How well do first-principles methods describe EuHP4O12 (P-1)?

Volume: measured: 13.01 Å³/atom (diffraction) | calculated: r2SCAN 12.86 Å³/atom